Computed values

[LAK] Cu2NiSn (Fm-3m) (remark: doubtful: it includes the strain energy of another functional's geometry): formation energy from the elements = 0.15 eV per atom; vs lab value: Cu2NiSn (alloy, Fm-3m): formation enthalpy -56.39 kJ/mol (298 K, tin solution drop calorimetry)
[PBEsol] alpha-NaOH, initialized in the P21/m phase: formation energy from the elements = -1.37 eV per atom; vs lab value: formation enthalpy -426.6 kJ/mol (α, 298 K)
[PBE] KLiSbNbO6 (R3): formation energy from the elements = -1.99 eV per atom
[PBE] CaNi8Si3 (C2/c): formation energy from the elements = -0.49 eV per atom
[PBE] PbSiGe2 (#115): formation energy from the elements = 0.21 eV per atom
[r²SCAN] Y2Sc3AlN6 (#12): formation energy from the elements = -1.85 eV per atom
[PBEsol] CaGa2C2 (P2/m): formation energy from the elements = 0.55 eV per atom
[PBE] Fe4Pd2PtNi (C2/m): formation energy from the elements = -0.10 eV per atom